Compound & Space group & Case & Functional & Remark & Result & lab value \\
\hline
Ga2AlSb3 & P3m1 & +1.6% biaxial strain in the (0001) plane & GGA-PBE & - & energy difference ΔE with respect to the unstrained lattice 4.712 meV atom⁻¹; ⟨σ∥⟩ (tension positive) 1.589 GPa & - \\
AlN & F-43m & +1.5% biaxial strain in the (111) plane & PET-MAD-S 1.6 (machine-learned potential) & - & cell volume per atom 10.7 Å³/atom & unstrained AlN (P63mc): volume = 10.43 Å³/atom (diffraction) \\
LaMgBiSb & P4/nmm & - & GGA-PBE & - & D(E) averaged from about 0.2 eV below to about 0.2 eV above EF 0.521 states/eV per atom; Voigt–Reuss–Hill shear modulus 25.48 GPa; VRH Young's modulus 64.71 GPa; elastic stiffness constant C11 74.38 GPa; elastic stiffness constant C12 36.25 GPa; elastic stiffness constant C13 32.89 GPa & - \\
trigonal Al6 C10 Hf3 Nb3 & #164 & - & PET-OMat-S (machine-learned potential) & - & ΔEf -0.47 eV/atom & - \\
tetragonal B4 C4 Ca1 Ti1 & #83 & (001) in-plane biaxial strain of -1% & vdW-DF & - & D(E) averaged from about 0.2 eV below to about 0.2 eV above EF 0.137 states/eV per atom & - \\
trigonal Bi2 Ge1 In2 Se7 & #164 & - & LDA & without LO-TO splitting & highest Γ-point phonon frequency 194 cm-1 & - \\
tetragonal Ba1 Ca1 O6 Ru2 & #121 & using the SrCaRu2O6 cell parameters & GGA-PBE & - & D(E) averaged from about 0.2 eV below to about 0.2 eV above EF 0.448 states/eV per atom; spin polarization ratio near the Fermi energy -36.34 %; largest single-site spin moment (m_max) 1.276 Bohr magnetons & - \\
orthorhombic ordered Sc0.75In0.25N & #65 & -2% [001] uniaxial strain & revPBE & - & calculated band gap 0.75 eV & - \\
hexagonal Cu1 In1 Sn2 & #187 & - & MACE-MPA-0 (machine-learned potential) & - & elastic stiffness constant C44 17.39 GPa; ν (Hill average) 0.386; longitudinal sound speed in the polycrystalline material 3.007 km/s; transverse sound velocity vt of the polycrystalline aggregate 1.294 km/s; elastic Debye temperature θD 150.0 K & - \\
tetragonal V2O5 (divanadium pentoxide) & #139 & external pressure of 1.5 GPa & LDA & - & calculated band gap 0.00 eV & V2O5 (Pmmn) at ambient pressure: band gap = 2.23 eV \\
wurtzite zinc telluride & - & (0001) in-plane biaxial strain of +3%, no out-of-plane cell relaxation & bond-order (force field) & - & energy difference ΔE with respect to the unstrained lattice 17.89 meV atom⁻¹; ⟨σ∥⟩ (tension positive) 3.125 GPa & - \\
CsScCl4 & P42/nmc & +1% biaxial strain in the (001) plane & GGA-PBEsol & - & hole effective mass mh* harmonically averaged over directions 2.072 m0 & - \\